4H-SnS$_2$ was studied in HSE06+D3, where its V/N equals 23.4 Å³ per atom. Ca$_2$BiI [R$\bar{3}$m, no. 166] was studied in DFT-LDA, where its V/N equals 32.8 Å³ per atom. Li$_3$Ba$_2$SrAsSb$_2$ [Amm2, no. 38] was studied in PET-OMat-S (machine-learned potential), where its V/N equals 30.2 Å³ per atom. Within r2SCAN+D3(BJ), InSb$_2$Se$_4$ [Cm, no. 8] (ordered, space group Cm) is found to have a V/N of 26.7 Å³ per atom. MnCo$_2$In$_3$ [P4/mmm, no. 123] was studied in GGA-PBEsol, where its V/N equals 15.2 Å³ per atom. Within r2SCAN+D4, P$_4$S$_9$ [P2$_1$/c, no. 14] (-2% uniaxial deformation along [100]) is found to have a V/N of 25.1 Å³ per atom. When unstrained P4S9 (P21/c) is measured, the volume is 25.03 Å³/atom (diffraction). Within r²SCAN, BaZnSi [P6$_3$/mmc, no. 194] (biaxially strained by +1.2% in the (10$\bar{1}$0) plane) is found to have a V/N of 27.4 Å³ per atom. In the lab, unstrained BaZnSi (P63/mmc) shows a volume of 26.90 Å³/atom (diffraction). MnFeCo2Ni4 [Pmm2] (-3% biaxial strain in the (001) plane) was studied in MACE-MPA-0 (machine-learned potential), where its V/N equals 11.0 Å³ per atom. LaPdSb$_2$ [P4/nmm, no. 129] was studied in PBEsol+D3(BJ), where its V/N equals 23.6 Å³ per atom. Within r²SCAN, NiPt$_2$ [Cmmm, no. 65] (remark: doubtful: two programs disagree under PBEsol) is found to have a V/N of 14.0 Å³ per atom. SrRuSn$_3$ [I4mm, no. 107] was studied in r²SCAN, where its V/N equals 26.0 Å³ per atom. Within r²SCAN, Nb3MoRu2 [P4/mmm] (-0.75% uniaxial strain along [001]) is found to have a V/N of 16.1 Å³ per atom. Within r2SCAN+SOC, FeB-type TiB is found to have a V/N of 10.6 Å³ per atom. As measured, it has a volume of 10.67 Å³/atom (diffraction). SiBiTe3 [P21/m] was studied in rev-vdW-DF2, where its V/N equals 30.7 Å³ per atom. Within rVV10, C10H6S2 [P-1] is found to have a V/N of 11.1 Å³ per atom. In experiments on it, the volume is 11.80 Å³/atom (298 K, diffraction). LaYAl2O6 [Imm2] (+0.8% uniaxial strain along [100]) was studied in GGA-PBEsol, where its V/N equals 10.5 Å³ per atom. Within r²SCAN, Ca$_4$Hf$_3$TiO$_{11}$ [Pm, no. 6] is found to have a V/N of 13.3 Å³ per atom. Within GGA-PBEsol, Mo$_2$W$_2$PdPt$_7$ [Pmm2, no. 25] (biaxially strained by +0.75% in the (001) plane) is found to have a V/N of 15.0 Å³ per atom. B1 RbF (+2% uniaxial deformation along [110]) was studied in GGA-PBEsol, where its V/N equals 22.2 Å³ per atom. In experiments on unstrained RbF (Fm-3m), the volume is 22.43 Å³/atom (diffraction). wurtz-kesterite Li$_2$ZnSnS$_4$ was studied in r2SCAN+rVV10, where its V/N equals 21.1 Å³ per atom. Within r²SCAN, TiPdGe [Pnma, no. 62] (+1% uniaxial deformation along [001]) is found to have a V/N of 15.6 Å³ per atom. As measured, unstrained TiPdGe (P-62m) has a volume of 15.52 Å³/atom (293 K, diffraction). Within GGA-PBEsol, CrMn$_2$Al$_5$ [I4/mmm, no. 139] is found to have a V/N of 13.5 Å³ per atom. YSc$_2$SiC [P4/mmm, no. 123] was studied in r2SCAN-L, where its V/N equals 18.8 Å³ per atom. Within GGA-PBEsol, Co$_2$Al$_3$ [P$\bar{3}$m1, no. 164] (biaxially strained by +1% in the (11$\bar{2}$0) plane) is found to have a V/N of 13.5 Å³ per atom. Within r²SCAN, Tl$_2$BiO$_5$ [C2/c, no. 15] is found to have a V/N of 15.3 Å³ per atom. WAu$_4$ [R$\bar{3}$m, no. 166] was studied in r2SCAN+SOC, where its V/N equals 17.0 Å³ per atom. Within HSE06+D3, CO2 [Pbcn] (at 4 GPa) is found to have a V/N of 11.9 Å³ per atom. Experimentally, CO2 (Pa-3) at ambient pressure has a volume of 14.82 Å³/atom (150 K, diffraction). Within GGA-PBEsol, BaMgZnBi2 [Cmc21] is found to have a V/N of 30.1 Å³ per atom. Within OFR2, YZr2Au3 [P4/mmm] is found to have a V/N of 20.5 Å³ per atom. TiAgGa [P63/mmc] (+1.5% biaxial strain in the (0001) plane) was studied in GGA-PBEsol, where its V/N equals 16.2 Å³ per atom. Within GGA-PBEsol, Ta$_7$V [Pmmm, no. 47] (biaxially strained by -1.6% in the (100) plane) is found to have a V/N of 16.9 Å³ per atom. Within PET-OMat-S (machine-learned potential), PbSn$_2$HgTe$_4$ [Cmmm, no. 65] is found to have a V/N of 32.5 Å³ per atom.